Formula; Space group; System; Functional; Remark; Result; expt.
Na2PdF3Br; Amm2; -; PBEsol; -; mean atomic volume 16.5 Å³/atom; -
tetragonal In4BaGeSi2; P4/mmm, tetragonal; fixed BaMg4GeSi2 cell; HSE06; -; near-Fermi-level density of states (DOS, window half-width ≈ 0.2 eV) 0.473 states/eV per atom; -
Rb2PdOSe; Imm2; -; PET-OMat-S (machine-learned potential); without LO-TO splitting; maximum zone-center phonon frequency (no LO-TO splitting) 388 cm^-1; -
tetragonal B7N5P2; I-4m2, tetragonal; -; PBEsol; -; ΔHf -0.70 eV per atom; -
rhombohedral PbIn2Br6; R3, rhombohedral; -; PET-OMat-S+D3(BJ) (machine-learned potential); -; bulk modulus K 9 GPa; -
SrLaAgSSe2; Cmcm; -; PBEsol; -; mean atomic volume 25.2 Å³/atom; -
tetragonal Ga2MgSiN4; I-42m, tetragonal; -; PBEsol; -; ΔHf -0.95 eV per atom; -
In6P3AsSb2; P3m1; -0.5% uniaxial strain along [1-100]; r2SCAN; without LO-TO splitting; maximum zone-center phonon frequency (no LO-TO splitting) 318 cm^-1; -
2H-molybdenum ditelluride; -; -; rev-vdW-DF2; -; mean atomic volume 25.6 Å³/atom; volume = 24.96 Å³/atom (diffraction)
CuHg2BS4; I-4; -; vdW-DF3-opt1; -; ΔHf -0.33 eV per atom; -
Li3AgCl4; I-42m; -; PBEsol; -; ΔHf -1.51 eV per atom; -
rhombohedral zinc silicon nitride; R3m, rhombohedral; -; r2SCAN; -; mh* (harmonic average over directions) 0.683 m_e; -
Al2B3N5; Imm2; -; PBEsol; without LO-TO splitting; maximum zone-center phonon frequency (no LO-TO splitting) 1039 cm^-1; -
rhombohedral CuV3Ta2; R-3m, rhombohedral; -; r2SCAN; -; "crystal density 11.00 g/cm3; average nearest-neighbor distance 2.605 Å; length of lattice vector a 4.903 Å; cell parameter along the c axis 12.58 Å; ⟨d⟩ from the Cu site to its 6 NNs 2.530 Å"; -
ZrTi2NbN4; P4/mmm; -; PBEsol; -; ΔHf -1.69 eV per atom; -
tetragonal MnCu2SiSe4; I-42m, tetragonal; fixed Cu2CdSiSe4 cell; optB88-vdW; -; max. atomic spin moment ms 4.190 Bohr magnetons; -